Simulation summary

PET-MAD-S 1.6+D3(BJ) (machine-learned potential) gives GaScO₃ (R3c) (-1% biaxial strain in the (0001) plane) a mean atomic volume of 10 Å^3/atom.
r2SCAN+rVV10 predicts that HfSiC₂ (P6₃mc) has a mean atomic volume of 13 Å^3/atom.
RPBE gives Ag₂KBN₂ (I4/mmm) a mean atomic volume of 17 Å^3/atom.
PET-MAD-S 1.6 (machine-learned potential) gives wurtzite MgO (P63mc) a mean atomic volume of 12 Å^3/atom. In experiments on MgO (Fm-3m), the volume is 9.34 Å³/atom (diffraction).
AM05 gives ZnGaInO₄ (R3m) (+1% uniaxial strain along [11-20]) a mean atomic volume of 12 Å^3/atom.
PET-OMat-S (machine-learned potential) gives CuMgS2 (P-4m2) a mean atomic volume of 20 Å^3/atom.
MACE-MPA-0 (machine-learned potential) gives SnBi₂ZnO₆ (R3) (+1.5% uniaxial strain along [11-20]) a mean atomic volume of 14 Å^3/atom.
DFT-LDA gives Cu4WO4 (I4/mmm) a mean atomic volume of 10 Å^3/atom.
CHGNet 0.3.0 (machine-learned potential) gives SnZr₂HfO₈ (Amm2) (-1% biaxial strain in the (010) plane) a mean atomic volume of 12 Å^3/atom.
PET-OMat-S (machine-learned potential) gives Al₈Fe₄Th (I4/mmm) a mean atomic volume of 15 Å^3/atom.
PET-OMAD-S (machine-learned potential) predicts that hexagonal ZnSe (-1.2% biaxial strain in the (10-10) plane) has a mean atomic volume of 22 Å^3/atom. Experimentally, unstrained ZnSe (P63mc) has a volume of 22.39 Å³/atom (diffraction).
PET-MAD-S 1.6 (machine-learned potential) predicts that TiHfS₄ (P-4m2) (at 8 GPa) has a mean atomic volume of 18 Å^3/atom.
DFT-LDA gives Zn₅V₄ (I4/mmm) (-1.6% biaxial strain in the (001) plane) a mean atomic volume of 13 Å^3/atom. As measured, unstrained Zn5V4 (I4/mmm) has a volume of 14.22 Å³/atom (diffraction).
BLYP predicts that CuCoSi₄ (R-3m) (+1.5% biaxial strain in the (0001) plane) has a mean atomic volume of 15 Å^3/atom.
r2SCAN+rVV10 gives SnS₂ (P6₃/mmc) a mean atomic volume of 23 Å^3/atom.
GGA-PBEsol predicts that TiMo2Al (Fm-3m) has a mean atomic volume of 15 Å^3/atom.